{"compound": "omega-Nb", "system": "under uniaxial strain of +3% in the [1-100] direction", "method": "rMS-RPBEl", "volume [Å3/atom]": 18.4, "lab value": "unstrained Nb (Im-3m): volume 18.07 Å³/atom (diffraction)"}
{"compound": "Al2Se5", "space_group": "I4/m, #87", "system": "under biaxial strain of +1% in the (001) plane, other dimensions fixed", "method": "PBEsol+D3(BJ)-ATM", "static dielectric constant ε0": 20.0}
{"compound": "AgCu2FrSe2", "space_group": "C2/m, #12", "system": "(010) in-plane biaxial strain of +1%", "method": "r²SCAN", "lowest q = 0 optical phonon frequency ν_opt (minus sign if imaginary) [1/cm]": 40.51, "orientationally averaged electronic relative permittivity εr,∞": 4.707, "long-wavelength refractive index n∞ averaged over polarisation directions": 2.170}
{"compound": "CdF6Rh", "space_group": "R-3, #148", "method": "r²SCAN", "volume [Å3/atom]": 13.7}
{"compound": "Mo2Nb3W2", "space_group": "R-3m, #166", "method": "SG4", "density of electronic states g(E) within roughly 0.2 eV on either side of the Fermi level [states/eV per atom]": 0.524}
{"compound": "Au2PtRh5Zn4", "space_group": "I4/mmm, #139", "method": "SOGGA", "density of electronic states g(E) within roughly 0.4 eV on either side of the Fermi level [states/eV per atom]": 0.950, "mixing energy relative to Pt3AuZn2 and Rh3AuZn2 in the P4/mmm structure [meV/atom]": -4.548}
{"compound": "AgAuSn", "space_group": "P4/nmm, #129", "method": "PBEsol", "bulk resistivity at room temperature [μΩ-cm]": 10.4}
{"compound": "BaClPSr", "space_group": "R3m, #160", "method": "r²SCAN", "electron effective mass m* [m0]": 0.49}
{"compound": "AuAl", "space_group": "P213", "method": "HSE06", "density of electronic states g(E) within roughly 0.2 eV on either side of the Fermi level [states/eV per atom]": 0.208}
{"compound": "GaIn3N5Y", "space_group": "R3m, #160", "system": "in the ScIn3GaN5 lattice", "method": "HSE06", "calculated energy band gap [eV]": 1.44}
{"compound": "VCo3Al2", "space_group": "P4/mmm", "system": "-1.2% uniaxial strain along [001]", "method": "PBEsol+SOC", "density of electronic states g(E) within roughly 0.2 eV on either side of the Fermi level [states/eV per atom]": 0.781, "largest local spin magnetic moment μ_spin [μ_B]": 0.658, "max. abs. orbital moment on a single atom [μ_B]": 0.019}
{"compound": "Ba4Ge2S7Se", "space_group": "P1, #1", "method": "PBEsol", "remark": "doubtful", "mh* (harmonic average over directions) [m0]": 0.485}
{"compound": "AlBGa3P5", "space_group": "R3m, #160", "system": "under uniaxial strain of -2.25% in the [11-20] direction", "method": "GFN1-xTB (tight binding)", "energy relative to the unstrained structure [meV/atom]": 3.131, "σ_uniaxial (tensile > 0) [GPa]": -2.247}
{"compound": "AlAuGa2Ge2Sc3", "space_group": "Amm2, #38", "method": "PET-OMAD-S (machine-learned potential)", "volume [Å3/atom]": 17.6}
{"compound": "AuMgPtSc", "space_group": "P4mm, #99", "method": "LDA", "density of electronic states g(E) within roughly 0.2 eV on either side of the Fermi level [states/eV per atom]": 0.445, "average Fermi velocity [10⁵ m/s]": 6.795}
{"compound": "AgPt2S3", "space_group": "P-3m1, #164", "method": "PBEsol", "c44 [GPa]": 16.69, "maximum phonon frequency at Γ (simulation cell) [1/cm]": 358.6, "VRH Poisson's ratio": 0.351, "longitudinal sound speed in the polycrystalline material [km s⁻¹]": 3.460, "shear sound speed (polycrystalline) [km s⁻¹]": 1.658, "Debye temperature (elastic) [K]": 211.9}
{"compound": "AgCuY", "space_group": "Cmcm, #63", "method": "PBEsol", "remark": "without LO-TO splitting", "highest Γ-point phonon frequency [1/cm]": 183}
{"compound": "CaCoSn", "space_group": "P4/nmm, #129", "method": "PBEsol", "lowest q = 0 optical phonon frequency ν_opt (minus sign if imaginary) [1/cm]": 70.77}
{"compound": "4Hb-S2Ta", "method": "LDA", "remark": "without LO-TO splitting", "highest Γ-point phonon frequency [1/cm]": 398, "lab value": "S2Ta (2H, P63/mmc): highest zone-centre phonon 400 cm⁻¹ (Raman spectroscopy)"}
{"compound": "Ca4MgZnO6", "space_group": "C2/m", "method": "HSE06", "calculated energy band gap [eV]": 5.28}
{"compound": "Ca2CuMg3", "space_group": "R-3m, #166", "method": "AM05", "ΔEf [eV/atom]": -0.05}
{"compound": "H2HfSe", "space_group": "R-3m, #166", "system": "under biaxial strain of -3% in the (0001) plane, other dimensions fixed", "method": "HSE06+D3", "lowest q = 0 optical phonon frequency ν_opt (minus sign if imaginary) [1/cm]": 50.44}
{"compound": "ZrIrZnIn", "space_group": "F-43m", "system": "+1% uniaxial strain along [110]", "method": "PET-OMat-S (machine-learned potential)", "lowest q = 0 optical phonon frequency ν_opt (minus sign if imaginary) [1/cm]": 93.99}
{"compound": "GaHf4O2Zn", "space_group": "P-6m2, #187", "method": "PBEsol", "c33 [GPa]": 215.9, "c44 [GPa]": 75.19, "VRH Poisson's ratio": 0.329, "longitudinal sound speed in the polycrystalline material [km s⁻¹]": 4.378, "shear sound speed (polycrystalline) [km s⁻¹]": 2.212, "Debye temperature (elastic) [K]": 298.5}